Computed values

PBEsol gives SiO₂ (space group C2/c) a volume of 15 Å³ per atom. Measurements on it find a volume of 17.22 Å³/atom (diffraction).
PBE gives zinc-blende FeN ((001) biaxial strain, ε = +0.5%) a volume of 10 Å³ per atom. When unstrained FeN (F-43m) is measured, the volume is 9.99 Å³/atom (diffraction).
LDA gives GaAl3N4 (space group P3m1) a volume of 11 Å³ per atom.
PET-OMat-S (machine-learned potential) predicts that MoTiN₂ (space group P6₃/mmc) has a volume of 10 Å³ per atom.
PBE gives Cr₂Si (space group P3̄m1) ((112̄0) biaxial strain, ε = -1.6%) (remark: doubtful) a volume of 12 Å³ per atom.
r²SCAN+rVV10 predicts that Pb3ZnS2Se2 (space group Cm) has a volume of 31 Å³ per atom.
PBEsol gives paraelectric NbLiO₃ (space group R3̄c) (under 4 GPa) a volume of 10 Å³ per atom. Experiment gives NbLiO3 (R-3c) at ambient pressure a volume of 10.29 Å³/atom (diffraction).
PBEsol predicts that Al₂GaAsSb₂ (space group Cm) has a volume of 27 Å³ per atom.
vdW-DF predicts that HfZrO4 (space group Pc) (-2.4% biaxial strain in the (001) plane) has a volume of 11 Å³ per atom.
PBE gives In₃P₂As (space group P3m1) a volume of 28 Å³ per atom.
PBE+D3(BJ) predicts that K2CaH2Cl2 (space group P4/mmm) has a volume of 26 Å³ per atom.
PBE+D3(BJ) predicts that HfVSSe3 (space group P3m1) has a volume of 21 Å³ per atom.